According to PBEsol, ThRu2B2 (space group Fddd, orthorhombic) has an atomic volume of 14.5 A^3/atom.

When InN (P63mc) is measured, the volume is 15.39 Å³/atom (diffraction). At the r²SCAN level, wurtzite InN (space group P63mc) shows an atomic volume of 15.6 A^3/atom.

At the PBEsol level, spinel cadmium gallate shows an atomic volume of 11.5 A^3/atom.

At the PET-OMat-S (machine-learned potential) level, Mn5Pt3Ni4 (space group Pm, monoclinic) (remark: not the ground state) shows an atomic volume of 13.0 A^3/atom.

According to r²SCAN, SrZrO2 (space group R3m, rhombohedral) has an atomic volume of 19.2 A^3/atom.

According to PBEsol, Ta2WMoSi8 (space group Cmm2, orthorhombic) has an atomic volume of 13.9 A^3/atom.

At the vdW-DF level, In2AlGa2As5 (space group P1) shows an atomic volume of 27.6 A^3/atom.

According to PBEsol, VTaO4 (space group Cmmm, orthorhombic) has an atomic volume of 10.9 A^3/atom.

According to SevenNet-l3i5 (machine-learned potential), HfSnO4 (space group C2/m) has an atomic volume of 14.2 A^3/atom.

At the PBE level, TiIrO4 (space group I-4m2, tetragonal) shows an atomic volume of 12.3 A^3/atom.

Experimentally, PtS (P42/mmc) has a volume of 18.36 Å³/atom (diffraction). At the r²SCAN+rVV10 level, cooperite (platinum(II) sulfide) shows an atomic volume of 18.5 A^3/atom.

At the PET-MAD-S 1.6 (machine-learned potential) level, TaNbN (space group P4/nmm, tetragonal) shows an atomic volume of 13.0 A^3/atom.

At the EAM (force field) level, PtCoNi6 (space group P4/mmm, tetragonal) shows an atomic volume of 11.2 A^3/atom.

Experiment gives Co (Fm-3m) a volume of 11.13 Å³/atom (291 K, diffraction). According to LDA, Co (cobalt) (space group Fm-3m, cubic) has an atomic volume of 10.1 A^3/atom.

At the PBE level, Hf2Ti4SiGeO16 (space group I222) shows an atomic volume of 11.9 A^3/atom.

In experiments on Sn (Fd-3m), the volume is 34.19 Å³/atom (diffraction). According to r²SCAN, alpha-tin has an atomic volume of 35.4 A^3/atom.

According to r²SCAN, Ti3Ta2NbC6 (space group P2/m, monoclinic) has an atomic volume of 10.7 A^3/atom.

At the MACE-MPA-0 (machine-learned potential) level, PbLa2O4 (space group Cmcm, orthorhombic) shows an atomic volume of 18.2 A^3/atom.

At the PBEsol level, TiTaGe2Si2 (space group C2, monoclinic) shows an atomic volume of 14.9 A^3/atom.

According to SevenNet-0 (machine-learned potential), SiSnO4 (space group Cmmm, orthorhombic) has an atomic volume of 10.2 A^3/atom.

At the PBEsol level, BaSrHfTiO6 (space group Pmmm, orthorhombic) shows an atomic volume of 13.1 A^3/atom.

At the PBE level, La4Ru2MnFeSi4 (space group I-42m) shows an atomic volume of 21.1 A^3/atom.

At the PBEsol level, CuPt-ordered GaAlAs2 shows an atomic volume of 23.0 A^3/atom.

At the PBEsol level, Sc2InAl3Mg3O12 (space group Cm) shows an atomic volume of 10.9 A^3/atom.

According to PET-OMat-S+D3(BJ) (machine-learned potential), HfZr3Si2N8 (space group Pm, monoclinic) has an atomic volume of 14.3 A^3/atom.

At the r²SCAN+D3(BJ)-ATM level, MgSiN2 (magnesium silicon nitride) (space group P3m1, trigonal) shows an atomic volume of 10.7 A^3/atom.

At the MACE-MPA-0 (machine-learned potential) level, Al5BO (space group C2, monoclinic) shows an atomic volume of 17.6 A^3/atom.

At the PBEsol level, PdNiGe2 (space group Pmc21) shows an atomic volume of 14.5 A^3/atom.

At the PET-OMAD-S (machine-learned potential) level, Al3AsSb2 (space group P3m1, trigonal) shows an atomic volume of 27.0 A^3/atom.

At the PBE level, K3BrI2 (space group P-3m1, trigonal) shows an atomic volume of 42.8 A^3/atom.

At the LDA level, V6Bi3Sb (space group R3m, rhombohedral) shows an atomic volume of 17.8 A^3/atom.

When MgCrO4 (Cmcm) is measured, the volume is 11.78 Å³/atom (diffraction). At the SevenNet-l3i5 (machine-learned potential) level, MgCrO4 (magnesium chromate) (space group Cmcm, orthorhombic) shows an atomic volume of 12.7 A^3/atom.